Ce2BiO2 (I4/mmm): calculated and measured properties

Lattice constant a: calculated: GGA-PBEsol 3.974 Å | lab: 4.037 Å (ThCr2Si2-type, powder, diffraction); 4.034 Å (diffraction)
Volume: calculated: r2SCAN meta-GGA 21.29 Å³/atom; PET-OMat-S (machine-learned potential) 21.32 Å³/atom; WC 20.32 Å³/atom; MACE-MPA-0 (machine-learned potential) 21.23 Å³/atom; SevenNet-0 (machine-learned potential) 21.27 Å³/atom; GGA-PBEsol 20.16 Å³/atom | lab: 22.35 Å³/atom (diffraction)
Lattice constant c: calculated: GGA-PBEsol 12.77 Å | lab: 13.74 Å (powder); 13.746 Å (ThCr2Si2-type, powder, diffraction); 13.736 Å (diffraction)